First-principles data

Measurements on AsIn (wurtzite, P63mc) find a band gap of 0.48 eV (nanostructure, 10 K, polarized photocurrent spectroscopy). We ran PBE0 on wurtzite AsIn and found that its computed Eg^dir is 1.216 eV.
When AlBr₂P₂Sb in P2/m (at 1 GPa) is calculated with DFT (PBEsol), the atomic volume is 22.8 A^3/atom.
We ran PBE0@PBE on ordered Ge₁.₅Si₁.₅N₄ in Imm2 (+2.25% uniaxial strain along [100]) and found that its computed Eg is 3.85 eV.
We ran DFT (PBEsol) on FeLiSi₂ in Cmcm and found that its DOS within ~0.2 eV of EF is 0.544 states/eV per atom.
We ran DFT-LDA on Ge₄N₄OS in Cm and found that its atomic volume is 14.2 A^3/atom.
When Cd2SSe in R3m (+1% biaxial strain in the (0001) plane) is calculated with DFT (PBEsol), the atomic volume is 26.8 A^3/atom.
We ran PET-OMat-S (machine-learned potential) on MgSeTeZn in Pmm2 (remark: without LO-TO splitting) and found that its maximum zone-center phonon frequency (no LO-TO splitting) is 272 cm⁻¹.
We ran MACE-MPA-0+D3(BJ) (machine-learned potential) on ordered InSe₀.₆₂₅S₀.₃₇₅ in P3m1 and found that its formation energy per atom is -0.53 eV per atom.
In experiments on Ni (Fm-3m), a = 3.52 Å. In experiments on Ni (fcc, Fm-3m), the density is 8.9 g/cm³ (298 K). We ran DFT (PBE) on Ni in Fm3̄m (no spin) and found that its lattice parameter along the a axis is 3.510 Å, its ρ is 9.013 g/cm³ and its ⟨dNN⟩ is 2.482 Å.
We ran DFT-LDA on NbO₅Ta in Pmn2₁ (remark: doubtful: it includes the strain energy of another functional's geometry) and found that its formation energy per atom is -3.11 eV per atom.
We ran r2SCAN meta-GGA on 2H-SiC in P63mc (remark: doubtful: it includes the strain energy of another functional's geometry) and found that its relative energy E_rel (reference: P3m1 structure) is 2.96 meV/atom.
We ran DFT (PBE) on ordered W₀.₂₅Mo₀.₇₅Te₂ in Imm2 (+1% uniaxial strain along [100]) and found that its mh* (harmonic average over directions) is 1.250 mₑ.
We ran PW91 on CaH₆Hf in R3̄m and found that its DOS within ~0.2 eV of EF is 0.055 states/eV per atom.
We ran DFT-LDA on a two-dimensional crystal of S₄SnTa (+2.4% biaxial strain in its plane) (remark: doubtful) and found that its E(ε) − E(0) is 10.54 meV/atom.
When WMoP2Cl2 in P-6m2 (at 1.5 GPa) is calculated with PBE+D3(BJ), the (V − V0)/V0 is -2.166 %.
When KBiHf2O6 in I-42m is calculated with r2SCAN meta-GGA, the lattice parameter along the a axis is 5.693 Å, the c-axis length is 8.330 Å, the ρ is 8.624 g/cm³ and the ⟨dNN⟩ is 2.183 Å.